Formula & Symmetry & System & Method & Remark & Result & experiment \\
\hline
tetragonal TlS & #140 & - & rVV10 & - & calculated band gap 0.29 eV & band gap 0.9 eV \\
Ba2B6O9(OH)4 & P21 & - & HSEsol & - & calculated least direct gap 7.24 eV & - \\
Gd3Ga5O12 & Ia-3d & - & DFT (LDA) & - & isotropic shear modulus 85.5 GPa; isotropic Young's modulus 222 GPa; isotropic Poisson's ratio 0.297; elastic constant C11 293 GPa; elastic constant C12 127 GPa; elastic constant C13 127 GPa & shear modulus 88.25 GPa (garnet, single crystal, 298 K, Hill average of single-crystal constants, adiabatic, ultrasonic pulse), Young's modulus 225 GPa (garnet, single crystal), Poisson's ratio 0.28 (garnet, single crystal, average from measured elastic constants, Brillouin scattering), C11 285.7 GPa (ultrasonic velocities), C12 114.9 GPa (garnet, single crystal, 293 K, sample labelled [110]) \\
SiS2-type BeCl$_2$ & - & - & PET-MAD (a learned potential that was trained on r2SCAN), at its own relaxed structure and not DFT's & - & formation energy -1.65 eV per atom & formation enthalpy -490 kJ/mol, or -1.693 eV/atom (powder, 298 K, reaction calorimetry) \\
spessartine (Mn$_3$Al$_2$Si$_3$O$_{12}$) & - & - & BEEF-vdW & - & bulk modulus 160 GPa & bulk modulus 171.8 GPa (spessartine, isothermal, powder XRD compression) \\
VOCl & #59 & - & DFT-PBEsol & - & lattice constant a 3.153 Å; lattice constant b 3.839 Å; lattice constant c 7.973 Å & a = 3.295 Å (powder X-ray Rietveld refinement, on the paper's own axes) \\
Hg$_3$AsS$_4$Cl & #186 & - & LAK & - & formation energy -0.24 eV per atom & - \\
orthorhombic PbCl$_2$ & - & structure relaxed with r2SCAN+rVV10 & PBEsol with ACBN0's U's & - & calculated band gap 4.96 eV & band gap 4.88 eV (orthorhombic, 298 K) \\
epsilon-CoSi & - & - & r2SCANh & - & net magnetic moment 0.00 μB per atom & - \\
Cs$_2$CuCl$_4$ & #62 & - & revPBE+D3 & - & spin moment of Cu 0.51 μB & - \\
orthorhombic Sb2Se3 & Pnma & - & RPBE & it relaxed far from the starting structure; of the electrons alone, at long wavelengths & refractive index 3.02; birefringence 1.74 & refractive index 5.132 (at 633 nm, crystalline state, ellipsometry) \\
kesterite Cu2ZnGeS4 & - & - & r2SCAN+D3 & - & calculated least direct gap 1.09 eV & band gap 2.25 eV (single crystal, spectroscopic ellipsometry at room temperature) \\
orthorhombic Cu$_2$ZnSiS$_4$ & - & - & vdW-DF-cx & - & formation energy -0.58 eV per atom & - \\
Na$_2$Be$_4$(B$_2$O$_5$)(BO$_3$)$_2$ & #1 & - & DFT-PBE & - & volume 9.9 Å³ per atom & - \\
cubic SrTiO$_3$ & - & - & vdW-DF3-opt2 & - & isotropic shear modulus 117 GPa; isotropic Young's modulus 290 GPa; isotropic Poisson's ratio 0.235; elastic constant C11 342 GPa; elastic constant C12 102 GPa; elastic constant C13 102 GPa & shear modulus 116.8 GPa, Young's modulus 285 GPa, Poisson's ratio 0.232 (bulk), C11 316 GPa (cubic, single crystal, 298 K, adiabatic), C12 102.5 GPa (cubic perovskite, single crystal, 295 K) \\
K2Ca(CO3)2 & R-3m & - & HSEsol & - & volume 13.4 Å³ per atom & volume 13.76 Å³/atom (diffraction) \\
GdRh2 & Fd-3m & - & DFT-HSE06 & - & volume 17.6 Å³ per atom & - \\
beta-Na$_2$S$_2$ & - & - & PBE+D3 & - & lattice constant a 4.421 Å; lattice constant c 9.973 Å & a = 4.494, c = 10.228 Å (X-ray rotation and powder photographs) \\
wolframite-type MgWO$_4$ & #13 & - & DFT-r2SCAN & the highest polar mode's & TO phonon at Γ 874 cm⁻¹ & - \\
D023 ZrAl$_3$ & #139 & - & r2SCANh & - & lattice constant a 3.996 Å; lattice constant c 17.198 Å & a = 4.007, c = 17.286 Å (D0_23) \\
fluorite-type LuH2 & Fm-3m & - & r2SCAN+D4 & - & formation energy -0.82 eV per atom & formation enthalpy -0.719 eV/atom \\
halite (NaCl) & - & - & MACE-MPA-0 (a learned potential that was trained on PBE), at its own relaxed structure and not DFT's & - & volume 23.3 Å³ per atom & volume 22.43 Å³/atom (298 K, diffraction) \\
CuAu-I-type MnPt & - & - & r2SCAN+D4 & - & volume 14.6 Å³ per atom & volume 14.66 Å³/atom (diffraction) \\
CuF & #216 & - & B3LYP & - & formation energy -1.20 eV per atom & - \\
Hf$_3$Si$_2$ & #127 & - & vdW-DF-cx & - & lattice constant a 6.994 Å; lattice constant c 3.615 Å & a = 7, c = 3.671 Å (U3Si2 type) \\
LuCo3B2 & P6/mmm & - & DFT-PBE & - & longitudinal speed of sound 6.34 km/s; transverse speed of sound 3.67 km/s; Debye temperature 550 K & Debye temperature 476 K (calorimetric, specific heat) \\
Hg$_2$SO$_4$ & #13 & - & rVV10 & - & volume 17.3 Å³ per atom & volume 16.61 Å³/atom (diffraction) \\
tetragonal Mn$_2$B & #140 & - & BEEF-vdW & - & spin moment of Mn 1.68 μB; spin moment of B 0.00 μB & - \\
Na$_7$Co$_2$O$_6$ & #15 & - & revPBE+D3 & in its own antiferromagnetic order & net magnetic moment 0.00 μB per atom & - \\
monoclinic Ga2S3 & Cc & - & HSE06+D3 & - & volume 20.8 Å³ per atom & volume 21.34 Å³/atom (294 K, diffraction) \\
CoCO3 & R-3c & - & vdW-DF-cx & - & volume 9.1 Å³ per atom & volume 9.37 Å³/atom (diffraction) \\
TiCoSn & F-43m & - & B3LYP & - & net magnetic moment 0.30 μB per atom & saturation moment per atom 0.119 μB (C1_b half-Heusler) \\